Computed values

Li$_{2}$MnSbO$_{4}$ (Pmn2$_{1}$)
functional: PBE+U
volume per atom: 12.9 Å³/atom

Cs$_{2}$CuNbSe$_{4}$ (Fddd)
functional: PET-OMAD-S (machine-learned potential)
volume per atom: 32.4 Å³/atom
observed: volume 33.39 Å³/atom (293 K, diffraction)

SrNi$_{3}$Tl$_{3}$ (Pmmn)
functional: GGA-PBE
volume per atom: 20.9 Å³/atom

PtCrO2 (C2/m)
functional: GGA-PBE
volume per atom: 11.3 Å³/atom

Cs$_{2}$SnBrClI$_{4}$ (I4mm), +1.5% equibiaxial strain in (001)
functional: r²SCAN
volume per atom: 43.4 Å³/atom

tetragonal silicon disulfide, +1.5% equibiaxial strain in (001)
functional: PET-OMat-S (machine-learned potential)
volume per atom: 23.6 Å³/atom
observed: unstrained SiS2 (I-42d): volume 21.34 Å³/atom (diffraction)

rhombohedral perovskite AlBiO$_{3}$
functional: GGA-PBEsol
volume per atom: 11.0 Å³/atom

Hf$_{3}$Al$_{3}$C$_{5}$ (P6$_{3}$/mmc), +2% equibiaxial strain in (0001)
functional: GGA-PBEsol
volume per atom: 12.1 Å³/atom

ZrTaSi$_{2}$ (Pmm2)
functional: PET-OMAD-S (machine-learned potential)
remark: doubtful: it relaxed to a cell whose proportions differ from the given one's by over 8%
volume per atom: 16.8 Å³/atom

Pb$_{2}$BiNbO$_{6}$ (Pmm2), at p = 2 GPa
functional: rev-vdW-DF2
volume per atom: 16.4 Å³/atom

MnFe$_{2}$CoNi$_{8}$ (C2/m), [100] axis strained uniaxially by +1%
functional: GGA-PBE
volume per atom: 11.2 Å³/atom

HfTa3Si4 (Pmm2)
functional: DFT-LDA
volume per atom: 15.8 Å³/atom

ordered MgS$_{0.5}$Te$_{0.5}$ (P3m1)
functional: GGA-PBEsol
volume per atom: 27.5 Å³/atom

MnCuZn$_{2}$ (P4/mmm)
functional: MACE-MPA-0 (machine-learned potential)
volume per atom: 13.2 Å³/atom

LiTaN$_{2}$ (R$\bar{3}$m)
functional: GGA-PBE
volume per atom: 12.6 Å³/atom

neodymium cuprate (I4/mmm), [100] axis strained uniaxially by +4.5%
functional: PET-OMat-S (machine-learned potential)
volume per atom: 14.1 Å³/atom
observed: unstrained Nd2CuO4 (I4/mmm): volume 13.53 Å³/atom (diffraction)

Ru$_{4}$HfTaSi$_{4}$ (P4/mmm)
functional: PET-OMat-S (machine-learned potential)
volume per atom: 15.3 Å³/atom

BaPbSn$_{2}$S$_{4}$ (C2/m), +1% equibiaxial strain in (010)
functional: MACE-MPA-0 (machine-learned potential)
volume per atom: 28.5 Å³/atom

Ruddlesden-Popper strontium orthotitanate (I4/mmm), -1% equibiaxial strain in (110)
functional: GGA-PBE
volume per atom: 13.8 Å³/atom
observed: unstrained Sr2TiO4 (I4/mmm): volume 13.58 Å³/atom (diffraction)

vanadium (Im$\bar{3}$m), at p = 5 GPa
functional: SCAN
volume per atom: 12.9 Å³/atom
observed: V (Im-3m) at ambient pressure: volume 13.86 Å³/atom (diffraction)

ordered In$_{0.5}$Ga$_{0.5}$S$_{0.5}$Se$_{0.5}$ (P$\bar{6}$m2), [1$\bar{1}$00] axis strained uniaxially by -1%
functional: PBE+D3(BJ)
volume per atom: 25.1 Å³/atom

TiMoSe2Te2 (Pm), at 1 GPa
functional: PBE+D3(BJ)
volume per atom: 21.9 Å³/atom

Si5C4Ge (R3m), at 5 GPa
functional: GGA-PBEsol
volume per atom: 11.9 Å³/atom

ordered Rb$_{0.6}$Na$_{0.4}$Br (I4/mmm), at p = 8 GPa
functional: SevenNet-l3i5 (machine-learned potential)
volume per atom: 27.8 Å³/atom